First-principles data

compound; space group; case; method; remark; result; experiment
CsI; Fm-3m; -; r2SCAN; -; bulk elastic modulus 10 GPa; CsI (CsCl structure, Pm-3m): bulk modulus 12.9 GPa (298 K, from single-crystal elastic constants)
Bi3SbS3Te3; -; 2D sheet, in-plane ε_xx = ε_yy = +2%; MACE-MPA-0 (machine-learned potential); -; "E(ε) − E(0) 5.057 meV/atom; average in-plane stress σ_2D (+ tensile, − compressive) 1.237 N/m"; -
delafossite CuScO2; R-3m; -; PBEsol; -; computed smallest direct gap 2.191 eV; optical gap 3.88 eV (3-layer polytype, powder, UV-vis absorption spectra)
NiCu; Cmmm; -; PBEsol; -; E_f 0.1 eV per atom; -
PtSi; Pnma; using the NiSi cell parameters; RPBE; -; computed band gap E_g 0.0 eV; unstrained PtSi (B31, Pnma): band gap 0 eV (a metal, no gap)
TaP; I4_1md; -; PET-MAD-S 1.6 (machine-learned potential); -; mean atomic volume 16 A^3/atom; -
Ruddlesden-Popper Sr3Fe2O6; I4/mmm; -; rigid-ion Morse (force field); -; mean atomic volume 14 A^3/atom; -
HfTi2NiSi4; Pm; +1.5% isotropic strain within the (100) plane; PBEsol; -; "DOS within ~0.2 eV of E_F 0.585 states/eV per atom; E(ε) − E(0) 4.482 meV/atom; average in-plane stress (σ_xx + σ_yy)/2 (tensile > 0) 3.319 GPa"; -
CsRbAgInCl6; F-43m; -; PBEsol; without LO-TO splitting; top zone-centre optical mode 292 cm^-1; -
ordered TiS1.5Te0.5; P3m1; +2% isotropic strain within the (0001) plane; PBE+D3(BJ); -; strain component in the direction normal to (0001) -1.250 %; -
ordered Hf0.75Ti0.25O2; Immm; +2.25% isotropic strain within the (001) plane; PBE; -; computed band gap E_g 2.4 eV; -
ordered HgS0.8Te0.2; I-4m2; +3% isotropic strain within the (100) plane; r2SCAN; -; "lattice parameter c 30.88 Å; mass density 7.271 g/cm³; average nearest-neighbor distance 2.633 Å; minimum distance from S to its nearest neighbors 2.603 Å; longest S bond length in the first coordination shell 2.627 Å; strain component in the direction normal to (100) -2.894 %"; -
ordered InGa0.5Al0.5O3; P-6m2; -0.75% isotropic strain within the (0001) plane; PBEsol; -; "E(ε) − E(0) 1.506 meV/atom; average in-plane stress (σ_xx + σ_yy)/2 (tensile > 0) -2.524 GPa"; -
Te; C2/m; -; rev-vdW-DF2; doubtful: it relaxed to a cell whose proportions differ from the given one's by over 8%; DOS within ~0.4 eV of E_F 0.581 states/eV per atom; -
PtAuNi2Si2; P3m1; -1.5% isotropic strain within the (0001) plane; LDA; -; "a-axis length 3.778 Å; lattice parameter c 6.491 Å; mass density 11.71 g/cm³; average nearest-neighbor distance 2.298 Å; minimum distance from Ni to its nearest neighbors 2.180 Å; longest Ni bond length in the first coordination shell 2.915 Å"; -
GeSi3O8; Cmmm; +1% biaxial strain in the (001) plane, other dimensions held; PBEsol; -; "E(ε) − E(0) 2.602 meV/atom; average in-plane stress (σ_xx + σ_yy)/2 (tensile > 0) 5.485 GPa"; -